Simulation summary

Task: estimate the DFT-PBEsol result for the (11-20) surface of Si2GeSn in P3m1 (8.1 Å film, hydrogen-capped).
Answer: E_vac − E_CBM 3.42 eV

Measurements on NaYF4 (β, fluorite structure, Fm-3m) find a density of 3.87 g/cm³ (298 K).
Q: What does DFT-PBE give for NaYF4 in R-3m?
A: The unit-cell edge length a is 3.951 Å, the c lattice constant is 19.14 Å, the density ρ is 3.617 g cm⁻³, the average nearest-neighbor distance is 2.276 Å and the minimum nearest-neighbour distance is 2.156 Å.

Q: What does HSE06@PBE give for the SnGeO4 (010) surface in P21/c (4.7 Å thick film)?
A: The ionization energy is 9.54 eV.

Task: estimate the MACE-MPA-0 (machine-learned potential) result for Sc2AlN3 in C2/m (remark: without LO-TO splitting).
Answer: highest-frequency Γ mode without LO–TO splitting 672 1/cm

Experiment gives bulk CdO (Fm-3m) an optical gap of 2.1 eV (mostly optical values, may exceed electronic gap).
Task: estimate the WC result for the (001) surface of CdO in Fm-3m (11.6 Å film).
Answer: computed energy band gap 0.00 eV

Q: What does DFT-PBEsol give for a V_Zn^{0} center (site 5 of 5) in MgZn5S3Te3 in Pm (24-site supercell, all Δμ = 0 relative to the elemental phases) (remark: doubtful)?
A: The defect formation enthalpy ΔHf is 2.16 eV.

Task: estimate the GFN1-xTB (tight binding) result for Nb2W2S5Se3 in P3m1.
Answer: electronic DOS in a window of about ±0.4 eV centered on the Fermi energy 0.527 states/eV per atom

Task: estimate the DFT-PBE result for an Y_Ba center in BaSrO2 in P4/mmm (on 1 of 8 sublattice sites).
Answer: ΔE_sub -1.21 eV

Task: estimate the DFT (r2SCAN) result for a film, in (010) orientation, of CoPtSi2 (film thickness ~12 Å, plane indexed on the ordered lattice, Ni replacing the outermost Pt atoms).
Answer: electronic DOS in a window of about ±0.2 eV centered on the Fermi energy 0.284 states/eV per atom

Task: estimate the DFT-PBE result for Cu3AgBr4 in P-43m.
Answer: electron band mass 0.13 m0

Q: What does hybrid DFT (HSE06) give for Sr2NI in R-3m?
A: The computed lowest direct band-gap energy E_dir is 2.898 eV.

Task: estimate the DFT (r2SCAN) result for AuNiSn in I4/mmm.
Answer: E_form -0.08 eV per atom

Q: What does DFT-PBE give for the fcc Co (001) surface (6.9 Å thick film)?
A: The electronic DOS in a window of about ±0.2 eV centered on the Fermi energy is 1.189 states/eV per atom, the spin polarization near the Fermi level is -75.17 % and the maximum atom-resolved spin moment is 1.802 Bohr magnetons.

Task: estimate the RPBE result for Bi substituting for Se (site 4 of 10) in Cd8Zn3HgS2Se10 in P1 (1 in 10) (remark: doubtful).
Answer: M_tot per cell 0.141 Bohr magnetons and maximum atom-resolved spin moment 0.067 Bohr magnetons

Task: estimate the DFT-PBE result for the hexagonal MoP (11-20) surface (11.2 Å thick film).
Answer: electronic DOS in a window of about ±0.2 eV centered on the Fermi energy 0.726 states/eV per atom

Task: estimate the PW91 result for a film, in (001) orientation, of YNi (thickness ≈ 11 Å).
Answer: electronic DOS in a window of about ±0.2 eV centered on the Fermi energy 0.633 states/eV per atom

Q: What does MACE-MPA-0 (machine-learned potential) give for Sb substituting for W in WTaTe4 in P-6m2 (1 in 4) (remark: doubtful: it includes the strain energy of another functional's geometry)?
A: The ΔE_sub is 1.86 eV.

Q: What does hybrid DFT (HSE06) give for the marcasite-type OsSb2 (100) surface (11.9 Å thick film)?
A: The work function is 4.76 eV.

In experiments on the (111) surface of Pd (Fm-3m), the work function is 5.67 eV ((111) face, from a review of measurements).
Task: estimate the DFT (LDA) result for the Pd (111) surface in Fm-3m (9.0 Å thick film).
Answer: work function 5.68 eV

Q: What does DFT (LDA) give for Ta substituting for Nb in a sheet of Nb2CS2 (1 in 14)?
A: The work function is 5.72 eV.

Task: estimate the MACE-MPA-0 (machine-learned potential) result for a neutral N vacancy in ScTiN2 in R-3m (28-atom cell, from the pure elements).
Answer: defect formation enthalpy ΔHf 3.59 eV

Q: What does PET-MAD-S 1.6 (machine-learned potential) give for the (10-10) surface of BiPd in P63/mmc (14.7 Å film)?
A: The surface energy per unit area is 0.67 J m⁻².

Task: estimate the DFT-PBEsol result for the CaFe2P2 (100) surface in I4/mmm (3.8 Å thick film).
Answer: electronic DOS in a window of about ±0.2 eV centered on the Fermi energy 0.886 states/eV per atom, spin polarization near the Fermi level -52.77 % and maximum atom-resolved spin moment 1.693 Bohr magnetons

Q: What does DFT-PBEsol give for the RuCu2 (001) surface in I4/mmm (11.6 Å thick film) (remark: doubtful: it includes the strain energy of another functional's geometry)?
A: The surface energy per unit area is 1.91 J m⁻².

Task: estimate the DFT-PBE result for the α-LaC2 (110) surface (14.0 Å thick film).
Answer: electronic DOS in a window of about ±0.2 eV centered on the Fermi energy 0.321 states/eV per atom

Task: estimate the DFT-PBEsol result for the hexagonal NbB2 (11-20) surface (9.3 Å thick film) (remark: doubtful).
Answer: electronic DOS in a window of about ±0.2 eV centered on the Fermi energy 0.315 states/eV per atom

Q: What does MACE-MPA-0 (machine-learned potential) give for ScInGa4Al6N12 in P1?
A: The volume is 11.7 Å³/atom.

Task: estimate the PET-OMat-S (machine-learned potential) result for MgCoF4 in Cmmm.
Answer: lowest optical phonon frequency at Γ (imaginary shown as negative) 39.30 1/cm

Task: estimate the DFT (LDA) result for a free-standing 2D crystal of PtTe in R-3m (3 layers thick).
Answer: work function 4.82 eV

Task: estimate the PBEsol0 result for Zn4TeSe2S in P-42m.
Answer: computed energy band gap 2.46 eV

Task: estimate the DFT (r2SCAN) result for Ni4GeSi3 in Pmm2.
Answer: E_form -0.34 eV per atom

Task: estimate the DFT-PBE result for a free-standing 2D crystal of NiO.
Answer: electronic DOS in a window of about ±0.4 eV centered on the Fermi energy 0.851 states/eV per atom, spin polarization near the Fermi level -47.63 % and maximum atom-resolved spin moment 0.923 Bohr magnetons